Task: estimate the HSEsol result for zinc-blende ZnSe.
Answer: energy of formation -0.86 eV/atom
Measurements on it find a formation enthalpy of -163 kJ/mol (298 K).

Task: estimate the B3LYP result for orthorhombic Ba2SiO4 (Pnma).
Answer: energy of formation -3.22 eV/atom
Experiment gives it a formation enthalpy of -2284.9 kJ/mol (298 K).

Q: What does vdW-DF-cx give for rock-salt VO?
A: The energy of formation is -1.79 eV/atom.
In the lab, it shows a formation enthalpy of -431.8 kJ/mol (face-centred cubic, 298 K).

Task: estimate the rev-vdW-DF2 result for pyrite-type SiAs2.
Answer: energy of formation 0.04 eV/atom
Measurements on SiAs2 (Pbam) find a formation enthalpy of -11.1 kJ/mol, or -0.03835 eV/atom (298 K, direct synthesis drop calorimetry).

Task: estimate the r²SCAN+D4 result for auricupride (Cu3Au).
Answer: energy of formation -0.03 eV/atom
As measured, Cu3Au (Pm-3m) has a formation enthalpy of -29 kJ/mol, or -0.074 eV/atom (320 K).

Q: What does OFR2 give for rock-salt TiC (Fm-3m)?
A: The energy of formation is -1.02 eV/atom.
When TiC (Fm-3m) is measured, the formation enthalpy is -184.6 kJ/mol, or -0.9567 eV/atom.

Q: What does GGA-PBE give for Al2W3O12 (Pbcn)?
A: The energy of formation is -2.43 eV/atom.

Q: What does revPBE+D3 give for BaCuSeF (P4/nmm)?
A: The energy of formation is -2.00 eV/atom.